K4Co(PO4)2 (C2/m) by r2SCAN+U → V/N 14 Å3/atom
Sr5Al5Si (P-6m2) by DFT-r2SCAN → V/N 28 Å3/atom
Y3SbP2 (P-3m1) by DFT-r2SCAN → V/N 25 Å3/atom
ThMgPd2Ge2 (P-3m1) by DFT-r2SCAN → V/N 19 Å3/atom
BaMg5Si3 (Cmcm) by DFT-r2SCAN → V/N 23 Å3/atom
ScMgAl (P63/mmc) by DFT-r2SCAN → V/N 20 Å3/atom
NiVO4 (Imma) by r2SCAN+U → V/N 10 Å3/atom
Au3InAl (P21/m) by DFT-r2SCAN → V/N 19 Å3/atom
V15Cr (Cmmm) by DFT-r2SCAN → V/N 13 Å3/atom
CuAu5Al4 (Immm) by DFT-r2SCAN → V/N 17 Å3/atom
cesium perbromate (I41/amd) by DFT-r2SCAN → V/N 20 Å3/atom [experimental value: volume = 20.42 Å³/atom (diffraction)]
CaMgRh2Ge2 (P4mm) by DFT-r2SCAN → V/N 19 Å3/atom
Mg2Co2Ga (P4/mbm) by DFT-r2SCAN → V/N 15 Å3/atom
CsKAgBr3 (P21/m) by r2SCAN+rVV10 → V/N 37 Å3/atom
KNaMgH4 (Cmcm) by DFT-r2SCAN → V/N 14 Å3/atom
LaSbS2Br2 (P21/c) by r2SCAN+rVV10 → V/N 28 Å3/atom [experimental value: volume = 28.48 Å³/atom (diffraction)]